DFT results

With GGA-PBEsol, we obtain for Co3Ni3Cu (Cm) an energy of formation of 0.0 eV per atom.

With DFT-LDA, we obtain for Ge6SSe2Te3 (C2/m) (remark: doubtful: it includes the strain energy of another functional's geometry) an energy of formation of -0.2 eV per atom.

With HSE06+D3(BJ), we obtain for C12H4Cl4S4 (P21/c) (at 3 GPa) a volume of 13 Å³ per atom. In the lab, C12H4Cl4S4 (P21/c) at ambient pressure shows a volume of 14.94 Å³/atom (123 K, diffraction).

With HISS, we obtain for NbAg3Se2Te2 (Fmm2) (on the lattice of K3NbSe2Te2) a computed smallest direct gap of 2.216 eV and a hole mass (harmonic mean over directions) of 0.685 m_e.

Calculations on RuTlCsH6 (F-43m) with PBEsol+DMFT yield a largest lasting moment of a d shell in the paramagnet of 0.774 μB, a largest instantaneous moment of a d shell of 1.536 μB and a mass enhancement of the quasiparticles of 2.300.

With GGA-PBEsol, we obtain for Ni3Co (P63/mmc) (+2.4% biaxial strain in the (0001) plane) a lattice constant a of 5.015 Å, a lattice constant c of 3.936 Å, a density of 9.103 g/cm³, a mean distance to the nearest neighbour of 2.439 Å, a shortest distance from Ni to its first shell of neighbours of 2.439 Å and a longest distance from Ni to its first shell of neighbours of 2.519 Å.

With HSE06+D3(BJ), we obtain for 2H-TaS2 (P63/mmc) (+1% biaxial strain in the (0001) plane) a volume of 18 Å³ per atom. As measured, unstrained TaS2 (P63/mmc) has a volume of 19.18 Å³/atom (diffraction).

With PET-OMat-S (machine-learned potential), we obtain for LuLiS2 (R-3m) a lowest optical phonon at the zone centre (negative if imaginary) of 138.4 cm⁻¹.

Calculations on Rh3VCa2 (R-3m) with r²SCAN yield a density of states within about 0.4 eV of the Fermi level of 0.700 states/eV per atom.

Calculations on MnSe2 (P-3m1) with vdW-DF-cx yield an energy of formation of -0.5 eV per atom. In the lab, MnSe2 (Pa-3) shows a formation enthalpy of -40 kcal/mol.

Calculations on Pd2Pt2Ba2Sb3 (I-4m2) with r²SCAN+D3(BJ)-ATM yield a density of states within about 0.2 eV of the Fermi level of 0.377 states/eV per atom.

Calculations on Cs2GeBr4 (I4/mmm) with WC yield a bulk modulus of 19 GPa.

With r²SCAN, we obtain for Cu2PtY3Mg3 (P-62m) (at 8 GPa) a lattice constant a of 7.119 Å, a lattice constant c of 3.994 Å, a density of 6.270 g/cm³, a mean distance to the nearest neighbour of 2.764 Å, a shortest distance from Mg to its first shell of neighbours of 2.647 Å and a longest distance from Mg to its first shell of neighbours of 3.246 Å.

With N12, we obtain for PbBeNa2P2 (P3m1) a lowest optical phonon at the zone centre (negative if imaginary) of 48.44 cm⁻¹.

With r²SCAN, we obtain for Sc4HgAs4Se (R3m) an energy of formation of -1.0 eV per atom.

With r²SCAN+D3(BJ), we obtain for InSeCl (Pmmn) a computed smallest direct gap of 1.250 eV.

Calculations on TaRuCu3Pt (Cm) (Cm order with 33% unlike pairs) with HSE (remark: doubtful: it includes the strain energy of another functional's geometry) yield an energy relative to the R3m order of 4.260 meV/atom.

Calculations on YAu4Mg2 (I4/mmm) with PET-OMAD-S (machine-learned potential) (remark: without LO-TO splitting) yield a top optical phonon of 389 cm⁻¹.

With DD-r²SCANH, we obtain for HfLu2MgO6 (R3) an onset of strong absorption (10 per μm) of 7.874 eV, a reflectance at 589 nm of 9.928 %, a refractive index at 589 nm of 1.920, an extinction coefficient at 589 nm of 0.000, a refractive index at 193 nm of 2.213 and an extinction coefficient at 193 nm of 0.000.

Calculations on Bi4As3Se (Pm) with HSE yield a volume of 28 Å³ per atom.

Calculations on Cs2LiRhF6 (P-3m1) (-2% uniaxial strain along [11-20]) with PET-MAD-S 1.6 (machine-learned potential) yield a volume of 17 Å³ per atom.

With DD-RSH-CAM, we obtain for SnGa2MgN4 (Pmm2) (-2.4% uniaxial strain along [010]) a computed band gap of 1.9 eV.

With HSE06+D3(BJ), we obtain for C3H12GaN (R3m) (remark: doubtful) a hole mass (harmonic mean over directions) of 2.354 m_e.

Calculations on Co2B (I4/mcm) with PBEsol+SOC yield a net moment of 0.6 μB per atom. As measured, it has a saturation moment per atom of 0.507 μB (Al2Cu type, bulk magnetic measurements).

Calculations on N2O (Pnma) (at 4 GPa) with HSE06+D3 (remark: doubtful) yield a hole mass (harmonic mean over directions) of 3.090 m_e.

With DFT-LDA, we obtain for GeI3 (R-3) a hole mass (harmonic mean over directions) of 0.926 m_e.

Calculations on V2Sc2AsP3O16 (Cm) (spins ferromagnetic) with r²SCAN0 yield a largest spin moment on one atom of 1.880 μB.

With r²SCAN, we obtain for MgZrCuRh (P-42m) an energy of formation of -0.4 eV per atom.

Calculations on VTaSi3C5 (Cm) with r²SCAN yield a density of 5.510 g/cm³, a mean distance to the nearest neighbour of 1.910 Å, a lattice constant a of 10.44 Å, a lattice constant b of 3.155 Å, a lattice constant c of 7.932 Å and a β of the conventional cell of 119.8 °.

Calculations on Hf3CaSr2O9 (Pm) with r²SCAN yield a volume of 13 Å³ per atom.

With HSE, we obtain for Sr4Au3Sb (I4/mmm) (-2% biaxial strain in the (001) plane) a volume of 29 Å³ per atom.

With evGW0@r²SCAN, we obtain for ScGe2SbTe5 (P3m1) (at 2 GPa) (remark: doubtful) a computed band gap of 0.4 eV.